Simulation summary

rock-salt InN [Fm-3m], +1.6% biaxial strain in the (001) plane | PW91 | average volume per atom: 13.2 Å3/atom [observed: unstrained InN (P63mc): volume 15.39 Å³/atom (diffraction)]
Sr2CaF6 [#71] | DFT-PBEsol | frequency of the lowest Γ-point optical mode (negative values denote imaginary frequencies): 114.5 cm^-1 | ε_∞ (isotropic average): 2.302
Ta2Nb4CN2 [#5], +1% [001] uniaxial strain, lateral dimensions fixed | DFT-r2SCAN | calculated E_gap: 0.00 eV
HgPb2Sn [Cm], at 6 GPa | LDA (VWN) | N(E_F): 0.457 states/eV per atom | average v_F: 11.04 10⁵ m/s
TiSiC2 [P-4m2] | DFT-PBEsol | electron effective mass m*: 0.50 m₀
HfTiSi2 [P21/m], -2.4% uniaxial strain along [100], other dimensions held | PET-OMAD-S (machine-learned potential) | strain-induced change in total energy: 9.023 meV per atom | longitudinal stress in uniaxial tension (+) or compression (−): -7.955 GPa
SnPtS4 [#10] | PBE+D3(BJ) (remark: without LO-TO splitting) | top zone-centre optical mode: 333 cm^-1
Sr3Ru2SnO9 [#65], under biaxial strain of +1.5% in the (001) plane | DFT-PBE | calculated E_gap: 0.00 eV
pyrochlore Pb2Ta2O7 [Fd-3m] | DFT-HSE06 | calculated minimum direct energy gap: 2.619 eV
VRuSi [#216], in the VNiSi lattice | DFT-PBE | ⟨d_NN⟩: 2.377 Å | average of the 8 shortest interatomic distances from the Ru site: 2.377 Å
WGe2 (tungsten digermanide) [#139], -1.5% uniaxial strain parallel to [001] | MACE-MPA-0 (machine-learned potential) | average volume per atom: 15.3 Å3/atom
chalcopyrite copper gallium diselenide | DFT-PBEsol | average volume per atom: 21.7 Å3/atom [observed: volume 21.76 Å³/atom (293 K, diffraction)]
ZrSe2 (zirconium diselenide) [#164] | PBE+D3(BJ) | elastic stiffness coefficient c44: 15.21 GPa | VRH Poisson's ratio: 0.200
Cs3TaO8 [#121], under biaxial strain of +1.5% in the (110) plane | DFT-r2SCAN | strain-induced change in total energy: 0.660 meV per atom | mean in-plane stress σ_∥ (positive = tensile): 0.560 GPa
α-tungsten diphosphide, -2.25% [100] uniaxial strain, lateral dimensions fixed | PET-OMat-S (machine-learned potential) | strain-induced change in total energy: 8.640 meV per atom | longitudinal stress in uniaxial tension (+) or compression (−): -8.566 GPa
TaWCr2P4 [Amm2], at 3 GPa | DFT (LDA) | near-Fermi-level density of states (DOS, window half-width ≈ 0.2 eV): 0.438 states/eV per atom
TaMoSe3Te, sheet, -2% biaxial strain in its plane | DFT-PBEsol | near-Fermi-level density of states (DOS, window half-width ≈ 0.2 eV): 0.658 states/eV per atom | strain-induced change in total energy: 7.105 meV per atom | avg. in-plane σ_2D (tension > 0): -1.744 N/m
Y2Sc2BN5 [#139] | PET-OMAD-S (machine-learned potential) | enthalpy of formation: -1.30 eV/atom
K2S3 [Cmc21], -3% biaxial strain in the (001) plane | r2SCAN+D3(BJ)-ATM (remark: without LO-TO splitting) | top zone-centre optical mode: 469 cm^-1
InTe [Fm-3m], at 2 GPa | PET-OMat-S (machine-learned potential) | average volume per atom: 29.7 Å3/atom [observed: InTe (Fm-3m) at ambient pressure: volume 29.22 Å³/atom (diffraction)]
Cs2PtBr6 (cesium hexabromoplatinate) [#225], in the Cs2PtCl6 lattice | DFT-PBEsol (remark: doubtful) | ε_∞ (isotropic average): 4.860 | isotropically averaged refractive index n(λ → ∞): 2.204 [observed: unstrained Cs2PtBr6 (Fm-3m): refractive index 1.972 (powder, at 589 nm, grain immersion in white light)]
rock-salt silicon carbide [#225] | DFT-PBE | elastic stiffness coefficient c44: 298.0 GPa | VRH Poisson's ratio: 0.183 | longitudinal sound velocity v_l (polycrystalline): 11.29 km/s | polycrystalline transverse sound velocity: 7.034 km/s | Debye temperature Θ_D from the average sound velocity: 1138 K [observed: SiC (3C, F-43m): Debye temperature 1200 K; SiC (P63mc): transverse speed of sound 7.62 km/s (ceramic, pressureless sintered Regular Hexoloy, residual porosity, density 3.152 g/cm3, ultrasonic); SiC (phase not stated): Poisson's ratio 0.17 (dense ceramic), longitudinal speed of sound 11.6 km/s]
Hg2BrI [#107], ε_biax = +3% in the (110) plane, all other strains zero | DFT-PBEsol | frequency of the lowest Γ-point optical mode (negative values denote imaginary frequencies): 15.64 cm^-1 | ε_∞ (isotropic average): 7.197 | isotropically averaged refractive index n(λ → ∞): 2.683
cubic PTO [#221] | DFT-HSE06 | calculated E_gap: 2.75 eV
GeSc4Te7 [#164] | DFT (LDA) (remark: doubtful: the gap is so narrow that the bands may be inverted) | directional harmonic mean hole mass ⟨1/m_h*⟩⁻¹: 0.360 m₀
Sc4Mn7Al [P-3m1], -1% uniaxial strain along [11-20] | DFT-PBEsol | near-Fermi-level density of states (DOS, window half-width ≈ 0.4 eV): 1.110 states/eV per atom | strain-induced change in total energy: 0.652 meV per atom | longitudinal stress in uniaxial tension (+) or compression (−): -1.514 GPa
Mg2ZnO3 [#164], under biaxial strain of +1.5% in the (0001) plane | PET-OMat-S (machine-learned potential) | average volume per atom: 10.1 Å3/atom
RbAgO [#139], ε_biax = -1.5% in the (100) plane, all other strains zero | PBE0@PBE | calculated E_gap: 3.72 eV
Al2PSb [#160], under biaxial strain of -2.4% in the (11-20) plane | PET-OMAD-S (machine-learned potential) | strain-induced change in total energy: 10.70 meV per atom | mean in-plane stress σ_∥ (positive = tensile): -2.979 GPa
Zn2SnGeO6 [#146], under biaxial strain of -1.6% in the (0001) plane | vdW-DF-cx (remark: doubtful) | directional harmonic mean hole mass ⟨1/m_h*⟩⁻¹: 2.201 m₀
NaCl-type silver chloride, under biaxial strain of +1% in the (001) plane | DFT (LDA) | frequency of the lowest Γ-point optical mode (negative values denote imaginary frequencies): 115.7 cm^-1 | ε_∞ (isotropic average): 5.736 | isotropically averaged refractive index n(λ → ∞): 2.395 | linear birefringence (e-ray index minus o-ray index): 0.035 [observed: unstrained AgCl (Fm-3m): electronic permittivity 3.97, refractive index 2 (rounded)]
Na5MnO5 [C2/c], spins ferromagnetic | DFT-PBEsol | average volume per atom: 12.9 Å3/atom